Relaxed structures from a DFT study of Co on Mg's site in MgO (Fm-3m)

They can include metastable forms and reference structures, such as a clean host or a free molecule. Learned potentials proposed many of the starting structures, and made any amorphous part.

A periodic cell (CoMg38O39, charge -1, net moment 2 μB), relaxed in DD-RSH-CAM:
78
Lattice="-6.306 4.204 6.306 -6.306 -6.306 4.204 6.306 4.204 6.306" pbc="T T T"
O -2.102 -2.102 2.094
Mg -2.077 0 2.073
O 0.001 -0.001 2.215
Mg -4.229 -4.23 4.199
O -4.192 -2.092 4.196
Mg -2.101 -2.101 4.193
Mg -4.201 0.005 4.203
O -2.11 0.001 4.211
Mg 0.001 0.001 4.218
O -4.203 2.104 4.201
Mg -2.1 2.099 4.202
O 0.001 2.108 4.212
Mg 2.101 2.099 4.202
Mg -6.304 -4.231 6.276
O -4.202 -4.21 6.3
O -6.306 -2.097 6.307
Mg -4.202 -2.111 6.298
O -2.111 -2.107 6.291
Mg -6.305 -0.019 6.304
O -4.194 -0.013 6.305
Mg -2.103 -0.005 6.308
O 0.002 0.003 6.295
O -6.305 1.984 6.302
Mg -4.227 2.125 6.302
O -2.091 2.091 6.304
Mg 0.001 2.093 6.31
O 2.092 2.091 6.305
Mg -2.08 4.202 6.302
O 4.086 4.202 6.302
O -8.397 -2.107 8.394
Mg -6.306 -2.112 8.396
O -4.214 -2.107 8.393
Mg -2.078 -2.105 8.428
Mg -8.404 -0.004 8.403
O -6.303 -0.014 8.412
Mg -4.203 -0.004 8.403
O -2.099 -0.004 8.407
Mg 0.003 -0.028 8.429
Mg -6.306 2.127 8.378
O -4.204 2.102 8.4
Mg -2.1 2.102 8.404
O 0 2.112 8.396
Mg 2.101 2.102 8.404
Mg -4.228 4.203 8.379
O -2.091 4.206 8.413
Mg 0 4.21 8.411
O 2.092 4.205 8.413
O -10.389 -2.103 10.506
O -6.304 -2.104 10.505
Mg -4.222 -2.104 10.506
O -8.399 0.007 10.502
Mg -6.307 0.005 10.497
O -4.216 0.008 10.502
Mg -2.079 -0.027 10.505
O -0.001 0.115 10.505
O -6.303 2.095 10.512
Mg -4.198 2.103 10.499
O -2.107 2.111 10.502
Mg 0.003 2.117 10.503
O -4.194 4.206 10.517
Mg -2.104 4.209 10.509
O 0.001 4.195 10.5
O -2.101 6.308 10.507
Mg 0.001 6.33 10.531
Mg -8.404 -0.001 12.605
O -6.303 -0.01 12.596
Mg -4.203 -0.001 12.605
O -2.099 -0.005 12.606
Mg -6.306 2.097 12.589
O -4.195 2.097 12.596
Mg -2.104 2.094 12.604
Mg -4.2 4.199 12.615
O -2.109 4.191 12.611
Mg -2.077 6.328 12.608
O -6.306 2.099 14.592
Mg -4.228 2.099 14.734
O -4.201 4.2 14.713
Co -6.305 2.1 16.812

A periodic cell (CoMg38O39, charge +1, net moment 4 μB), relaxed in DD-RSH-CAM:
78
Lattice="-6.306 4.204 6.306 -6.306 -6.306 4.204 6.306 4.204 6.306" pbc="T T T"
O 0.001 -0.002 2.048
O -2.098 -2.101 2.096
Mg -2.106 -0.001 2.123
Mg -4.198 -4.181 4.199
O -4.208 -2.105 4.199
Mg -2.101 -2.104 4.201
Mg -4.203 -0.003 4.199
O -2.096 -0.001 4.198
Mg 0.001 0 4.221
O -4.207 2.102 4.203
Mg -2.102 2.102 4.202
O 0.001 2.096 4.2
Mg 2.104 2.102 4.202
Mg -6.305 -4.195 6.316
O -4.207 -4.208 6.298
O -6.305 -2.113 6.3
Mg -4.203 -2.103 6.302
O -2.096 -2.105 6.303
Mg -6.305 -0.023 6.303
O -4.208 0 6.302
Mg -2.101 -0.001 6.3
O 0.001 -0.003 6.31
O -6.305 2.15 6.301
Mg -4.197 2.075 6.302
O -2.114 2.113 6.303
Mg 0.001 2.101 6.302
O 2.117 2.114 6.303
O -8.421 -2.105 8.417
Mg -6.305 -2.105 8.405
O -4.19 -2.106 8.417
Mg -2.107 -2.105 8.379
Mg -8.408 -0.005 8.405
O -6.305 -0.002 8.399
Mg -4.201 -0.005 8.405
O -2.097 -0.005 8.405
Mg 0.001 0.013 8.393
Mg -6.305 2.086 8.414
O -4.207 2.103 8.402
Mg -2.103 2.103 8.402
O 0.001 2.1 8.408
Mg 2.104 2.103 8.402
Mg -4.197 4.203 8.429
O -2.114 4.204 8.39
Mg 0.001 4.203 8.402
O 2.117 4.204 8.39
O -10.645 -2.104 10.506
Mg -8.376 -2.104 10.506
O -6.305 -2.104 10.506
Mg -4.235 -2.104 10.506
O -1.965 -2.104 10.506
O 0.001 -0.052 10.506
O -8.421 -0.015 10.504
Mg -6.305 -0.003 10.505
O -4.19 -0.015 10.504
Mg -2.107 0.023 10.505
O -6.305 2.102 10.497
Mg -4.203 2.1 10.507
O -2.096 2.099 10.505
Mg 0.001 2.122 10.504
O -4.208 4.203 10.504
Mg -2.101 4.201 10.505
O 0.001 4.211 10.507
O -2.097 6.306 10.509
Mg 0.001 6.294 10.491
Mg -8.408 -0.004 12.605
O -6.305 0.002 12.608
Mg -4.201 -0.004 12.605
O -2.097 -0.004 12.604
Mg -6.305 2.098 12.586
O -4.208 2.099 12.609
Mg -2.101 2.101 12.608
Mg -4.203 4.203 12.606
O -2.096 4.204 12.608
Mg -2.106 6.279 12.608
Mg -4.198 2.099 14.684
O -4.206 4.199 14.711
O -6.305 2.101 14.759
Co -6.305 2.1 16.812

A periodic cell (CoMg38O39, charge +3, net moment 2 μB), relaxed in HSE06 with forces of up to 0.18 eV/Å left:
78
Lattice="-6.306 4.204 6.306 -6.306 -6.306 4.204 6.306 4.204 6.306" pbc="T T T"
O 0.001 -0.001 1.911
O -2.087 -2.093 2.08
Mg -2.134 -0.002 2.123
Mg -4.153 -4.181 4.196
O -4.23 -2.117 4.202
Mg -2.109 -2.101 4.19
Mg -4.196 0.012 4.201
O -2.084 -0.004 4.19
O -4.217 2.113 4.217
Mg -2.104 2.098 4.201
O -0.001 2.071 4.197
Mg 2.103 2.101 4.201
Mg 0.001 0.003 4.285
Mg -6.306 -4.19 6.349
O -4.217 -4.219 6.285
O -6.306 -2.144 6.274
Mg -4.195 -2.117 6.301
O -2.084 -2.102 6.306
Mg -6.305 -0.111 6.31
O -4.23 0.009 6.299
Mg -2.108 -0.006 6.309
O 0 -0.021 6.329
Mg -4.153 2.073 6.304
O -2.103 2.118 6.308
Mg 0.004 2.098 6.312
O 2.111 2.119 6.306
O -6.299 2.377 6.306
Co -6.297 4.197 6.304
O -4.383 4.201 6.301
O -8.417 -2.108 8.419
Mg -6.308 -2.117 8.405
O -4.199 -2.108 8.419
Mg -2.134 -2.102 8.373
Mg -8.408 -0.002 8.398
O -6.307 0.008 8.369
Mg -4.204 -0.003 8.401
O -2.087 -0.011 8.42
Mg 0.001 0.022 8.367
Mg -6.304 2.074 8.441
O -4.215 2.113 8.389
Mg -2.1 2.1 8.408
O 0 2.089 8.44
Mg 2.102 2.1 8.406
Mg -4.172 4.204 8.43
O -2.108 4.206 8.388
Mg 0 4.215 8.402
O 2.108 4.205 8.387
Mg -8.321 -2.103 10.505
O -6.304 -2.104 10.505
Mg -4.288 -2.101 10.505
O -1.901 -2.103 10.504
O 0.004 -0.284 10.51
O -8.41 -0.018 10.499
Mg -6.303 0 10.496
O -4.198 -0.017 10.501
Mg -2.15 0.022 10.505
O -6.306 2.122 10.477
Mg -4.196 2.103 10.498
O -2.074 2.088 10.508
Mg 0.001 2.206 10.498
O -4.221 4.201 10.496
Mg -2.109 4.217 10.508
O 0 4.241 10.534
O -2.089 6.319 10.52
Mg 0 6.29 10.462
Mg -6.305 2.098 12.519
Mg -8.409 0.001 12.606
O -6.308 0.028 12.612
Mg -4.204 -0.001 12.606
O -2.088 -0.016 12.593
O -4.221 2.102 12.613
Mg -2.111 2.085 12.605
Mg -4.198 4.2 12.613
O -2.075 4.213 12.605
Mg -2.146 6.279 12.607
Mg -4.177 2.1 14.679
O -4.217 4.191 14.724
O -6.308 2.102 14.91

A periodic cell (CoMg38O39, charge +2, net moment 5 μB), relaxed in HSE06:
78
Lattice="-6.306 4.204 6.306 -6.306 -6.306 4.204 6.306 4.204 6.306" pbc="T T T"
O -0.004 -0.002 1.97
O -2.096 -2.095 2.083
Mg -2.136 -0.003 2.121
Mg -4.179 -4.18 4.194
O -4.219 -2.111 4.195
Mg -2.108 -2.104 4.191
Mg -4.202 0.001 4.198
O -2.091 -0.004 4.19
Mg -0.002 0.001 4.246
O -4.218 2.109 4.207
Mg -2.106 2.098 4.197
O -0.005 2.081 4.19
Mg 2.097 2.098 4.196
Mg -6.307 -4.183 6.324
O -4.214 -4.219 6.286
O -6.31 -2.122 6.283
Mg -4.204 -2.111 6.295
O -2.093 -2.105 6.303
Mg -6.31 -0.055 6.303
O -4.221 0.001 6.297
Mg -2.109 -0.006 6.302
O -0.004 -0.017 6.313
Mg -4.177 2.07 6.298
O -2.11 2.11 6.3
Mg -0.002 2.097 6.302
O 2.105 2.109 6.3
O -6.309 2.22 6.299
O -8.416 -2.109 8.41
Mg -6.309 -2.11 8.397
O -4.202 -2.109 8.411
Mg -2.135 -2.106 8.372
Mg -8.41 -0.005 8.399
O -6.308 0.001 8.382
Mg -4.207 -0.006 8.399
O -2.095 -0.014 8.41
Mg -0.002 0.023 8.374
Mg -6.309 2.071 8.425
O -4.217 2.109 8.388
Mg -2.105 2.1 8.399
O -0.003 2.094 8.417
Mg 2.098 2.099 8.399
Mg -4.179 4.201 8.427
O -2.112 4.204 8.388
Mg -0.005 4.205 8.401
O 2.103 4.203 8.388
O -10.635 -2.106 10.501
Mg -8.358 -2.106 10.501
O -6.309 -2.106 10.501
Mg -4.26 -2.106 10.502
O -1.983 -2.105 10.502
O -0.005 -0.127 10.5
O -8.418 -0.015 10.498
Mg -6.311 -0.002 10.497
O -4.204 -0.015 10.498
Mg -2.137 0.024 10.5
O -6.308 2.112 10.486
Mg -4.203 2.1 10.496
O -2.091 2.094 10.501
Mg -0.002 2.149 10.496
O -4.219 4.2 10.496
Mg -2.107 4.205 10.503
O -0.002 4.216 10.516
O -2.097 6.313 10.513
Mg -0.005 6.277 10.474
Mg -8.409 -0.003 12.602
O -6.307 0.014 12.608
Mg -4.205 -0.004 12.602
O -2.094 -0.015 12.592
Mg -6.31 2.094 12.553
O -4.221 2.099 12.608
Mg -2.109 2.093 12.601
Mg -4.204 4.198 12.608
O -2.093 4.205 12.603
Mg -2.134 6.275 12.605
Mg -4.177 2.097 14.677
O -4.216 4.189 14.716
O -6.309 2.097 14.829
Co -6.309 2.098 16.808

A periodic cell (CoMg38O39, charge +1, net moment 4 μB), relaxed in HSE06:
78
Lattice="-6.306 4.204 6.306 -6.306 -6.306 4.204 6.306 4.204 6.306" pbc="T T T"
O 0.002 -0.002 1.98
O -2.098 -2.099 2.091
Mg -2.126 -0.002 2.102
Mg -4.191 -4.195 4.201
O -4.205 -2.104 4.201
Mg -2.102 -2.104 4.194
Mg -4.2 0 4.2
O -2.086 -0.004 4.19
Mg 0.001 -0.002 4.232
O -4.207 2.106 4.203
Mg -2.1 2.098 4.199
O 0.001 2.081 4.192
Mg 2.102 2.098 4.199
Mg -6.305 -4.183 6.308
O -4.207 -4.212 6.299
O -6.305 -2.109 6.297
Mg -4.2 -2.106 6.3
O -2.086 -2.102 6.311
Mg -6.305 -0.024 6.301
O -4.205 -0.002 6.3
Mg -2.103 -0.002 6.308
O 0.001 -0.015 6.318
O -6.304 2.136 6.3
Mg -4.19 2.089 6.3
O -2.099 2.103 6.302
Mg 0.002 2.101 6.307
O 2.103 2.103 6.302
O 4.238 4.202 6.301
O -8.406 -2.106 8.408
Mg -6.305 -2.108 8.403
O -4.203 -2.106 8.408
Mg -2.127 -2.103 8.399
Mg -8.407 -0.002 8.403
O -6.305 -0.004 8.392
Mg -4.202 -0.002 8.403
O -2.096 -0.007 8.41
Mg 0.001 0.024 8.402
Mg -6.306 2.074 8.405
O -4.209 2.105 8.397
Mg -2.102 2.101 8.404
O 0 2.103 8.415
Mg 2.102 2.1 8.404
Mg -4.177 4.202 8.408
O -2.1 4.205 8.399
Mg 0.002 4.207 8.404
O 2.103 4.204 8.399
O -10.544 -2.104 10.505
Mg -8.384 -2.104 10.506
O -6.306 -2.104 10.506
Mg -4.229 -2.104 10.506
O -8.406 -0.005 10.505
Mg -6.305 -0.003 10.5
O -4.204 -0.005 10.505
Mg -2.113 0.009 10.507
O 0.001 -0.037 10.507
O -6.304 2.113 10.489
Mg -4.201 2.1 10.5
O -2.098 2.1 10.507
Mg 0.002 2.123 10.506
O -4.218 4.2 10.496
Mg -2.104 4.204 10.507
O 0.001 4.208 10.51
O -2.097 6.31 10.508
Mg 0.001 6.281 10.499
Mg -8.406 0 12.608
O -6.305 0.017 12.614
Mg -4.204 0 12.608
O -2.098 -0.007 12.605
Mg -6.305 2.1 12.576
O -4.217 2.102 12.617
Mg -2.103 2.098 12.607
Mg -4.201 4.202 12.614
O -2.099 4.202 12.606
Mg -2.113 6.293 12.606
Mg -4.177 2.101 14.705
O -4.207 4.197 14.716
O -6.305 2.1 14.828
Co -6.306 2.101 16.812

A periodic cell (CoMg38O39, charge +2, net moment 1 μB), relaxed in DD-RSH-CAM:
78
Lattice="-6.306 4.204 6.306 -6.306 -6.306 4.204 6.306 4.204 6.306" pbc="T T T"
O -0.004 -0.003 1.927
O -2.099 -2.098 2.087
Mg -2.124 -0.003 2.111
Mg -4.185 -4.189 4.193
O -4.228 -2.112 4.197
Mg -2.113 -2.103 4.185
Mg -4.202 0.007 4.198
O -2.087 -0.005 4.189
O -4.211 2.106 4.203
Mg -2.105 2.098 4.195
O -0.001 2.076 4.189
Mg 2.103 2.097 4.194
Mg -0.004 0.004 4.276
Mg -6.313 -4.194 6.314
O -4.217 -4.217 6.288
O -6.308 -2.131 6.276
Mg -4.2 -2.117 6.295
O -2.085 -2.105 6.304
Mg -6.308 -0.085 6.305
O -4.226 0.003 6.296
Mg -2.111 -0.007 6.307
O -0.002 -0.023 6.322
Mg -4.187 2.082 6.298
O -2.112 2.113 6.3
Mg -0.003 2.093 6.306
O 2.105 2.115 6.299
O -6.307 2.261 6.301
O -8.418 -2.108 8.415
Mg -6.309 -2.114 8.392
O -4.201 -2.109 8.415
Mg -2.126 -2.106 8.38
Mg -8.414 -0.004 8.398
O -6.31 0.003 8.376
Mg -4.206 -0.004 8.399
O -2.1 -0.012 8.406
Mg -0.004 0.013 8.386
Mg -6.309 2.083 8.413
O -4.213 2.105 8.392
Mg -2.107 2.098 8.4
O -0.003 2.093 8.422
Mg 2.101 2.097 8.4
Mg -4.185 4.2 8.418
O -2.11 4.204 8.383
Mg -0.002 4.21 8.405
O 2.107 4.203 8.384
O -10.679 -2.107 10.499
Mg -8.332 -2.106 10.501
O -6.31 -2.106 10.501
Mg -4.289 -2.105 10.502
O -1.942 -2.104 10.503
O -0.004 -0.169 10.498
O -8.416 -0.02 10.498
Mg -6.307 0.001 10.493
O -4.198 -0.019 10.499
Mg -2.124 0.014 10.501
O -6.31 2.118 10.477
Mg -4.2 2.102 10.491
O -2.086 2.093 10.503
Mg -0.004 2.177 10.493
O -4.228 4.2 10.495
Mg -2.113 4.211 10.503
O -0.004 4.225 10.522
O -2.096 6.311 10.511
Mg 0 6.289 10.484
Mg -6.308 2.091 12.523
Mg -8.416 -0.002 12.604
O -6.312 0.019 12.609
Mg -4.208 -0.003 12.604
O -2.102 -0.012 12.596
O -4.225 2.1 12.609
Mg -2.111 2.088 12.601
Mg -4.199 4.198 12.614
O -2.084 4.207 12.601
Mg -2.126 6.284 12.606
Co -0.004 8.403 12.604
Mg -4.187 2.097 14.687
O -4.214 4.191 14.712
O -6.307 2.098 14.872

A periodic cell (CoMg38O39, charge +1), relaxed in DD-RSH-CAM:
78
Lattice="-6.306 4.204 6.306 -6.306 -6.306 4.204 6.306 4.204 6.306" pbc="T T T"
O 0.001 -0.002 1.956
O -2.097 -2.101 2.094
Mg -2.102 -0.002 2.097
Mg -4.202 -4.206 4.198
O -4.215 -2.112 4.202
Mg -2.104 -2.104 4.194
Mg -4.2 0.002 4.198
O -2.089 -0.003 4.192
Mg 0.001 -0.002 4.229
O -4.206 2.102 4.203
Mg -2.103 2.1 4.198
O 0.001 2.083 4.192
Mg 2.105 2.101 4.197
Mg -6.305 -4.209 6.301
O -4.206 -4.209 6.297
O -6.306 -2.12 6.291
Mg -4.201 -2.109 6.303
O -2.09 -2.102 6.309
Mg -6.305 -0.031 6.303
O -4.215 0.006 6.3
Mg -2.104 0 6.306
O 0.001 -0.012 6.317
Mg -4.202 2.1 6.302
O -2.109 2.112 6.302
Mg 0.001 2.099 6.307
O 2.111 2.111 6.302
O -6.305 2.238 6.302
O -4.341 4.202 6.301
Mg 2.075 4.202 6.302
O -8.415 -2.104 8.416
Mg -6.305 -2.109 8.402
O -4.195 -2.103 8.416
Mg -2.102 -2.105 8.403
Mg -8.409 0 8.403
O -6.305 0.006 8.388
Mg -4.202 0 8.404
O -2.098 -0.006 8.406
Mg 0.001 -0.002 8.405
Mg -6.304 2.1 8.402
O -4.204 2.104 8.401
Mg -2.102 2.099 8.404
O 0.002 2.093 8.421
Mg 2.106 2.099 8.404
Mg -4.202 4.203 8.403
O -2.109 4.203 8.392
Mg 0.001 4.207 8.407
O 2.111 4.203 8.392
Mg -8.377 -2.104 10.506
O -6.304 -2.103 10.506
O -1.96 -2.104 10.505
O 0.001 -0.143 10.505
O -8.415 -0.013 10.506
Mg -6.304 0.001 10.501
O -4.194 -0.014 10.505
Mg -2.102 -0.002 10.505
O -6.306 2.11 10.489
Mg -4.201 2.099 10.501
O -2.09 2.093 10.508
Mg 0.001 2.129 10.505
O -4.215 4.201 10.498
Mg -2.104 4.207 10.504
O 0.001 4.218 10.518
O -2.098 6.307 10.51
Mg 0.001 6.306 10.506
Mg -8.41 -0.001 12.61
O -6.305 0.015 12.615
Mg -4.201 -0.002 12.61
O -2.098 -0.005 12.604
Mg -6.305 2.1 12.578
O -4.215 2.102 12.615
Mg -2.104 2.095 12.61
Mg -4.2 4.203 12.612
O -2.089 4.21 12.605
Mg -2.102 6.305 12.607
Mg -4.202 2.099 14.71
O -4.206 4.198 14.711
O -6.305 2.099 14.847
Co -6.303 2.099 16.81

A periodic cell (CoMg38O39, charge +1, net moment 4 μB), relaxed in DD-RSH-CAM:
78
Lattice="-6.306 4.204 6.306 -6.306 -6.306 4.204 6.306 4.204 6.306" pbc="T T T"
O 0.001 -0.002 1.964
O -2.096 -2.099 2.092
Mg -2.126 -0.002 2.103
Mg -4.189 -4.194 4.2
O -4.207 -2.105 4.202
Mg -2.103 -2.104 4.193
Mg -4.2 0 4.2
O -2.086 -0.004 4.19
Mg 0.001 -0.001 4.231
O -4.206 2.104 4.203
Mg -2.1 2.099 4.198
O 0.001 2.082 4.189
Mg 2.102 2.099 4.197
Mg -6.305 -4.184 6.307
O -4.206 -4.209 6.297
O -6.305 -2.111 6.296
Mg -4.201 -2.106 6.301
O -2.086 -2.102 6.311
Mg -6.305 -0.022 6.302
O -4.206 -0.001 6.299
Mg -2.102 -0.002 6.308
O 0.001 -0.015 6.319
Mg -4.19 2.088 6.301
O -2.102 2.104 6.301
Mg 0.001 2.101 6.305
O 2.103 2.104 6.301
O -6.305 2.153 6.301
O -8.409 -2.105 8.41
Mg -6.305 -2.105 8.403
O -4.202 -2.105 8.41
Mg -2.126 -2.104 8.398
Mg -8.408 -0.001 8.403
O -6.305 0.001 8.393
Mg -4.203 -0.001 8.403
O -2.098 -0.007 8.409
Mg 0.001 0.021 8.402
Mg -6.304 2.077 8.405
O -4.206 2.105 8.398
Mg -2.1 2.099 8.404
O 0.002 2.097 8.414
Mg 2.105 2.1 8.404
Mg -4.179 4.203 8.409
O -2.103 4.203 8.397
Mg 0.001 4.204 8.404
O 2.104 4.204 8.397
O -10.56 -2.104 10.506
Mg -8.384 -2.104 10.505
O -6.304 -2.104 10.506
Mg -4.224 -2.104 10.506
O -2.049 -2.104 10.506
O 0.001 -0.054 10.507
O -8.407 -0.006 10.506
Mg -6.305 -0.002 10.502
O -4.203 -0.006 10.506
Mg -2.114 0.011 10.506
O -6.305 2.113 10.488
Mg -4.202 2.1 10.499
O -2.099 2.099 10.508
Mg 0 2.121 10.505
O -4.218 4.2 10.496
Mg -2.103 4.204 10.506
O 0.001 4.209 10.511
O -2.098 6.308 10.51
Mg 0.001 6.283 10.501
Mg -8.406 -0.001 12.61
O -6.305 0.016 12.618
Mg -4.203 0 12.609
O -2.098 -0.006 12.604
Mg -6.305 2.099 12.576
O -4.218 2.102 12.617
Mg -2.104 2.098 12.607
Mg -4.201 4.202 12.614
O -2.098 4.203 12.605
Mg -2.115 6.292 12.607
Mg -4.178 2.1 14.704
O -4.207 4.198 14.715
O -6.305 2.1 14.843
Co -6.304 2.1 16.812
